In the lab, Ba2GeO4 (orthorhombic, Pnma) shows a density of 5.71 g/cm³. With r²SCAN, we obtain for barium orthogermanate (space group I4/mmm) a density of 6.567 g/cm³, a mean distance to the nearest neighbour of 2.156 Å, a lattice constant a of 3.993 Å and a mean distance from the Ba site to its 9 nearest neighbours of 2.781 Å.

With SevenNet-0 (machine-learned potential), we obtain for ScFeNiGe2 (space group I-4m2) a shear modulus (Hill average) of 25.13 GPa, a Young's modulus (Hill average) of 70.71 GPa, an elastic constant C11 of 161.8 GPa, an elastic constant C12 of 98.58 GPa, an elastic constant C13 of 116.1 GPa and an elastic constant C33 of 154.6 GPa.

Calculations on Lu2Mg2O5 (space group P6_3/mmc) with r²SCAN yield a calculated band gap of 3.2 eV.

Calculations on GeMo3Nb3Pb (space group R3) (+3% strain along the [0001] axis, no transverse cell relaxation) with HSE yield a calculated band gap of 0.0 eV.

Calculations on S4SnTe2Zr2 (space group Cm) with rVV10 yield an energy of formation of -1.0 eV/atom.

With HSE, we obtain for CCrN2V2 (space group Fmmm) a net moment of 0.2 μB/atom.

Calculations on Sn2ZrS4Te2 (space group P-3m1) (-0.75% uniaxial strain along [11-20]) with rev-vdW-DF2 yield a density of states within about 0.2 eV of the Fermi level of 0.398 states/eV per atom, an energy relative to the unstrained cell of 0.400 meV/atom and a uniaxial stress, positive in tension of -0.508 GPa.

Calculations on Al4As3In2N3 (space group P3m1) (with the lattice vectors of Ga2Al4N3As3) with TM yield a density of states within about 0.4 eV of the Fermi level of 0.095 states/eV per atom.

Calculations on AgCd2GaS4 (space group I-42m) with PET-MAD-S 1.6+D3(BJ) (machine-learned potential) yield a bulk modulus of 64 GPa.

With HSE, we obtain for Cu3Ga2Pd3 (space group Pmmm) a density of states within about 0.2 eV of the Fermi level of 0.179 states/eV per atom, a shear modulus (Hill average) of 56.67 GPa, a Young's modulus (Hill average) of 150.8 GPa, a Poisson's ratio (Hill average) of 0.331, a longitudinal speed of sound in a polycrystal of 4.759 km/s and a transverse speed of sound in a polycrystal of 2.394 km/s.

Calculations on Y2ScGaN4 (space group Cmmm) with HSE yield an energy of formation of -1.3 eV/atom.

With TASK, we obtain for S (space group C2221) a hole mass (harmonic mean over directions) of 1.141 m_e.

Calculations on LaLi5 (space group F-43m) with optB86b-vdW (remark: doubtful: it includes the strain energy of another functional's geometry) yield an energy of formation of 0.1 eV/atom.

Calculations on Ga2SiGeO6 (space group P31m) (at 12 GPa) with SevenNet-0 (machine-learned potential) yield a volume of 11 Å³/atom.

Calculations on Br6IRb (space group R-3m) (with the lattice vectors of RbICl6) with GGA-PBEsol (remark: doubtful: this method may have relaxed the cell to another structure than the given one) yield a reflectance at 589 nm of 87.34 %, a refractive index at 589 nm of 0.441, an extinction coefficient at 589 nm of 3.445, a refractive index at 193 nm of 1.885 and an extinction coefficient at 193 nm of 0.195.

With r²SCAN, we obtain for Pb3SSnTe3 (space group P3m1) a volume of 41 Å³/atom.

Calculations on LiAg2TaSe4 (space group P-42m) with PET-OMat-S (machine-learned potential) yield a volume of 31 Å³/atom.

Calculations on Mn4P3 (space group C2/m) with r²SCAN yield a density of states within about 0.4 eV of the Fermi level of 0.524 states/eV per atom, a spin polarisation near the Fermi level of -18.32 % and a largest spin moment on one atom of 3.300 μB.

With PBEsol+DMFT, we obtain for C2FeSc (space group Amm2) (with the lattice vectors of ErFeC2) a calculated band gap of 0.0 eV.

With HSE, we obtain for carbon ditelluride (space group Pbcn) a calculated band gap of 1.3 eV.

Calculations on Nb7Ni6 (space group R-3m) (+1% uniaxial strain along [1-100]) with r²SCAN yield a lattice constant c of 26.72 Å, a density of 8.922 g/cm³, a mean distance to the nearest neighbour of 2.551 Å, a shortest distance from Nb to its first shell of neighbours of 2.542 Å, a longest distance from Nb to its first shell of neighbours of 3.168 Å and a mean transverse strain of -0.287 %.

Calculations on Ba3OS4Si (space group R3m) (P = 1 GPa) with PET-OMAD-S (machine-learned potential) yield a volume of 27 Å³/atom.

Calculations on Ta2NbSbO10 (space group Pm) (+3% biaxial strain in the (010) plane) with GGA-PBEsol (remark: doubtful) yield a mean electron mass of 1.32 m_e.

Experiment gives unstrained TiSe2 (P-3m1) a volume of 21.80 Å³/atom (diffraction). Calculations on titanium diselenide (space group R-3m) (+1.6% equibiaxial strain in (0001)) with rev-vdW-DF2 yield a volume of 23 Å³/atom.